DFT results

SnS2 (tin sulfide), sheet, bilayer, parallel stacking, S over Sn | r2SCAN+D3(BJ) | ionization energy: 7.0 eV
Ga2SbAs (P-4m2), periodic 2/2 multilayer | DFT (PBE) | calculated E_g: 0.0 eV [expt.: GaAs0.5Sb0.5 (alloy, F-43m): band gap = 0.81 eV]
HfZrTi2N2 (hafnium zirconium titanium nitride) (P2_1), periodic 2/2 multilayer | DFT (PBE) | Zr–neighbour distance averaged over the 3 closest atoms: 2.255 Å | Hf–neighbour distance averaged over the 3 closest atoms: 2.239 Å
2H-BaMnO3 (P63/mmc) | r2SCAN meta-GGA (remark: not the ground state) | magnetic moment per atom: 0.6 Bohr magnetons per atom
HfTiB2 (hafnium titanium boride) (Pmc2_1) | PET-MAD-S 1.6 (machine-learned potential) | formation enthalpy: -0.9 eV/atom
AlBNAs (P3m1) | DFT (PBEsol) | formation enthalpy: -0.6 eV/atom
InAlN2 (indium aluminum nitride) (Pmc2_1) | DFT (PBEsol) | density ρ: 5.527 g/cc | average nearest-neighbour interatomic distance: 1.958 Å | lattice parameter a: 3.295 Å | unit-cell parameter b: 5.760 Å | c-axis lattice parameter: 5.376 Å | In–neighbour distance averaged over the 4 closest atoms: 2.151 Å
intermetallic MnNi3Al2Zn2 (P4mm), periodic 2/2 multilayer | DFT (PBE) (remark: doubtful: it includes the strain energy of another functional's geometry) | formation enthalpy: -0.3 eV/atom
Rb2Au6P2IBr (P3m1), periodic 1/1 multilayer | DFT (PBEsol) | elastic stiffness coefficient c44: 9.93 GPa
Mn3Fe3Sn2 (P-6m2) | DFT (PBEsol) | density ρ: 8.970 g/cc | average nearest-neighbour interatomic distance: 2.494 Å | lattice parameter a: 5.392 Å | c-axis lattice parameter: 4.190 Å | Sn–neighbour distance averaged over the 12 closest atoms: 2.703 Å
ScAlB2N4 (P3m1), periodic 1/1 multilayer | DFT (PBEsol) | formation enthalpy: -0.9 eV/atom
ZrTiTa2Si3Ge (Pm), 1 + 1 superlattice | PET-MAD-S 1.6 (machine-learned potential) | modulus of rigidity (Hill average): 76.63 GPa | aggregate Young's modulus Y (VRH): 196.0 GPa | frequency of the highest optical mode at Γ in the computed cell: 433.2 cm⁻¹ | Poisson's ratio (Voigt–Reuss–Hill average): 0.279 | speed of sound (longitudinal, polycrystalline): 5.498 km/s | polycrystalline transverse sound velocity: 3.046 km/s
PbHfO3 (lead hafnium oxide) (P4mm) | DFT (PBEsol) | V/N: 14 Å^3/atom [expt.: PbHfO3 (Pbam): volume = 13.97 Å³/atom (diffraction)]
TaS2 (tantalum sulfide), sheet, bilayer, 0° twist, S over deeper-lying S | PBE+D3(BJ) | lattice parameter a: 3.336 Å | average nearest-neighbour interatomic distance: 2.467 Å | thickness t measured between outermost atomic centres: 8.901 Å | spacing d between monolayer centers in the bilayer: 5.810 Å
BAlSbAs (Pm), periodic 1/1 multilayer | HSE06 hybrid DFT (remark: doubtful: the step to a band edge, which was taken from another method's bands, may not hold here) | calculated E_g: 0.0 eV
TiSSe, sheet, bilayer, parallel stacking, S over Se | rev-vdW-DF2 (remark: doubtful) | E_vac − E_F: 5.6 eV
Sc2TaNbO8 (Cmmm), 1 + 1 superlattice | DFT (PBE) | Ta–neighbour distance averaged over the 6 closest atoms: 2.008 Å
Li2Al2P2IBr (P3m1), periodic 1/1 multilayer | MACE-MPA-0 (machine-learned potential) | formation enthalpy: -0.3 eV/atom
intermetallic TaAlAg2 (Pccm), periodic 2/2 multilayer | PET-OMAD-S (machine-learned potential) | V/N: 17 Å^3/atom
MnAlSi (manganese aluminum silicide) (P4/nmm) | SevenNet-0 (machine-learned potential) | modulus of rigidity (Hill average): 22.71 GPa | aggregate Young's modulus Y (VRH): 64.47 GPa | elastic stiffness coefficient c11: 160.4 GPa | elastic stiffness coefficient c12: 82.70 GPa | elastic stiffness coefficient c13: 134.6 GPa | elastic stiffness coefficient c33: 294.1 GPa
ZrS2 (zirconium sulfide), sheet, bilayer, 180° twist, S above subsurface S | HSEsol | E_vac − E_CBM: 5.2 eV
Cd3ZnS2Te2 (Pm) | Stillinger-Weber (force field) | modulus of rigidity (Hill average): 25.93 GPa | aggregate Young's modulus Y (VRH): 67.30 GPa | frequency of the highest optical mode at Γ in the computed cell: 391.6 cm⁻¹ | Poisson's ratio (Voigt–Reuss–Hill average): 0.298 | speed of sound (longitudinal, polycrystalline): 4.068 km/s | polycrystalline transverse sound velocity: 2.183 km/s
intermetallic AlInMnNi (P4mm), periodic 1/1 multilayer | PET-OMat-S (machine-learned potential) | bulk elastic modulus: 104 GPa
GeBi2Te4, sheet, bilayer, 0° twist, Te over deeper-lying Te | DFT (PBE) | ionization energy: 4.6 eV
ZrTiSiGe (Pm) | PET-MAD-S 1.6 (machine-learned potential) | formation enthalpy: -0.8 eV/atom
Ge4S3Se4Te (P3m1) | r2SCAN meta-GGA | density of states within about 0.4 eV of the Fermi energy: 0.277 states/eV per atom
WSeTe, sheet | DFT-LDA (remark: doubtful: it includes the strain energy of another functional's geometry) | formation enthalpy: -0.2 eV/atom
Pt (Fm-3m) | PET-OMAD-S (machine-learned potential) | V/N: 15 Å^3/atom [expt.: volume = 15.08 Å³/atom (diffraction)]
CrPI, sheet, two layers, parallel, P over Cr | rev-vdW-DF2 (remark: doubtful) | E_vac − E_F: 4.6 eV
Cd2Sn2SSe2Te (Pmm2), periodic 2/2 multilayer | optB88-vdW | calculated E_g: 0.0 eV
Hg2Zn2Se2TeS (P3m1), 1 + 1 superlattice | r2SCAN meta-GGA | V/N: 27 Å^3/atom
intermetallic CuNiMnIn (P4/nmm), periodic 1/1 multilayer | DFT (PBEsol) | magnetic moment per atom: 1.0 Bohr magnetons per atom